First-principles data

Compound  Space group  System  Functional  Remark  Result  experiment
Heusler FeCo2In  Fm-3m  -  revPBE  doubtful  near-Fermi-level density of states (DOS, window half-width ≈ 0.2 eV) 0.491 states/eV per atom; spin polarization near the Fermi level -17.24 %  -
SnTe  P63/mmc  started as wurtzite  DFT-LDA  -  energy relative to the rock-salt phase 193.3 meV per atom  -
rhombohedral CoFe  R-3m  -  optB88-vdW  -  average volume per atom 11.2 A^3/atom  CoFe (Pm-3m): volume = 11.66 Å³/atom (diffraction)
LiBeSb  P63mc  -  PET-OMAD-S (machine-learned potential)  -  lowest zone-center optical phonon frequency (negative if imaginary) 94.76 cm^-1  -
monoclinic Ag2ZnC4N4S4  C2/c  under uniaxial strain of +0.75% in the [100] direction  GGA-PBEsol  doubtful  hole effective mass (harmonic mean over directions) 3.362 m₀  -
trigonal lanthanum lutetium oxide  P3m1  (0001)-plane biaxial strain: +3%  GGA-PBEsol  -  strain energy E_s 18.79 meV per atom; avg. in-plane stress (+ = tension) 6.879 GPa  -
trigonal MgZn5O6  P3m1  (0001)-plane biaxial strain: +1%  GGA-PBE  -  hole effective mass (harmonic mean over directions) 0.592 m₀; strain energy E_s 1.624 meV per atom; avg. in-plane stress (+ = tension) 2.017 GPa  -
YSc3Al2N6  C2  -  GGA-PBE  -  average volume per atom 11.2 A^3/atom  -
tetragonal RuMoNiSi6  I4mm  P = 4.5 GPa  r²SCAN  -  unit-cell parameter a 3.569 Å; lattice constant c 19.82 Å; mass density 5.580 g cm⁻³; average nearest-neighbor distance ⟨d_NN⟩ 2.375 Å; average distance from the Mo site to its 8 nearest neighbors 2.568 Å  -
cubic Cs4I3Br  Im-3m  -  HSE  -  calculated energy band gap 4.47 eV  -
sphalerite-type cadmium(II) telluride  -  under uniaxial strain of -0.8% in the [001] direction  GGA-PBE  without LO-TO splitting  ω_max(Γ) 132 cm^-1  unstrained CdTe (F-43m): highest zone-centre phonon = 141 cm⁻¹ (Raman scattering)
MnMoN2  P-6m2  -  HSEsol  -  net magnetization 0.00 Bohr magnetons per atom  -
monoclinic ZrPt3Se8  P2/m  P = 4 GPa  PBE+D3(BJ)  -  near-Fermi-level density of states (DOS, window half-width ≈ 0.4 eV) 0.291 states/eV per atom  -
tetragonal RhIrAl2  P4/mmm  -  SevenNet-0 (machine-learned potential)  -  E_form -1.02 eV atom⁻¹  -
orthorhombic ThPd  Pnma  (001)-plane biaxial strain: +1.5%  DFT-LDA  -  near-Fermi-level density of states (DOS, window half-width ≈ 0.2 eV) 0.876 states/eV per atom  -
TiVCr2C2  P4mm  -  SevenNet-0 (machine-learned potential)  -  bulk modulus K 304 GPa  -